First-principles data

CdCuO7V2 [C2] / PBEsol (remark: doubtful: the run may have ended in a false, metastable or unconverged electronic or spin state) / formation energy -1.88 eV/atom
Cl3Fe [Pm-3m], at 6 GPa / SCAN / largest spin moment on one atom 3.717 μB [expt.: Cl3Fe (rhombohedral) at ambient pressure: ordered moment 4.3 μB (for Fe, neutron diffraction)]
ordered In0.5Ga0.25Al0.25As [Cm] / PBE / volume 26.4 Å³/atom
cubic BaO3Ti [Pm-3m], -0.5% uniaxial strain along [110] / r²SCAN / density 6.094 g/cm³ / mean distance to the nearest neighbour 2.158 Å / shortest distance from Ti to its first shell of neighbours 1.993 Å / longest distance from Ti to its first shell of neighbours 2.000 Å / mean transverse strain 0.112 % [expt.: unstrained BaO3Ti (cubic, Pm-3m): density 6.017 g/cm³ (above 393 K)]
CHf3N3Zr [Amm2] / PBE / volume 12.1 Å³/atom
LaScO3 [P3m1], on the lattice of LaLuO3 / HSEsol / calculated smallest direct gap 5.078 eV [expt.: unstrained LaScO3 (Pnma): band gap 6.0 eV (onset of optical conductivity)]
CoFeNiPt [Pmmm] / EAM (force field) / volume 11.7 Å³/atom
CaCo4MnO8 [F-43m] / PBE+U / lattice constant a 8.383 Å
SrSn2 [P4332] / PBE / density 5.068 g/cm³ / mean distance to the nearest neighbour 3.092 Å / lattice constant a 7.524 Å / mean distance from the Sn site to its 3 nearest neighbours 2.875 Å
CdFe2O4 [I41/amd] / PBEsol / magnetic moment 0.00 μB/atom
CuSbSr [P63/mmc], +1% uniaxial strain along [0001] / revPBE (remark: doubtful: the gap is so narrow that the bands may be crossed or inverted) / calculated smallest direct gap 0.562 eV
LiLaSnP2 [Pmmm], on the lattice of LiLaPbP2 / PBEsol / density of states within about 0.2 eV of the Fermi level 0.301 states/eV per atom
HfTlAlBi2 [P-4m2], -2.4% biaxial strain in the (100) plane, other dimensions held / PBEsol / mean distance to the nearest neighbour 2.943 Å / shortest distance from Bi to its first shell of neighbours 2.923 Å / longest distance from Bi to its first shell of neighbours 3.071 Å
ordered GaP0.25As0.75 [Amm2], +3.6% uniaxial strain along [100], other dimensions held / PBE / energy relative to the unstrained cell 10.69 meV/atom / uniaxial stress, positive in tension 4.109 GPa
2H-CuInO2 [P63/mmc], +2.4% shear strain between [11-20] and [0001] / PBE / lowest optical phonon at the zone centre (negative if imaginary) 38.01 cm⁻¹
CoFe6Si6Zr4 [Im-3m] / PBE / formation energy -0.66 eV/atom
C2CuGaO6 [R-3] / revPBE / electron effective mass 0.87 m_e
Ge4NiPdPt2 [Pm], at 3 GPa / optB88-vdW / density of states within about 0.2 eV of the Fermi level 0.304 states/eV per atom
MgSnO2 [P4mm] / rev-vdW-DF2 / volume 16.4 Å³/atom
CSi7 [P-43m] / r²SCAN / density of states within about 0.2 eV of the Fermi level 0.029 states/eV per atom
AuInTe2 [P3m1] / PBEsol / volume 32.9 Å³/atom
CoCu2Ni [P4mm] / PBE / formation energy 0.05 eV/atom
Al [Fm-3m] / PBE+D3 / elastic constant C44 40.60 GPa [expt.: C44 28 GPa (fcc, single crystal, 300 K, literature measurements)]
IrRu4 [P-3m1], -1% uniaxial strain along [0001] / PBE / mean transverse strain 0.232 %